HoRh3B (Pm-3m): calculated and measured properties

Volume: calculated: r2SCAN 14.39 Å³/atom; PBE 14.7 Å³/atom | experiment: 14.30 Å³/atom (diffraction); 14.40 Å³/atom (diffraction)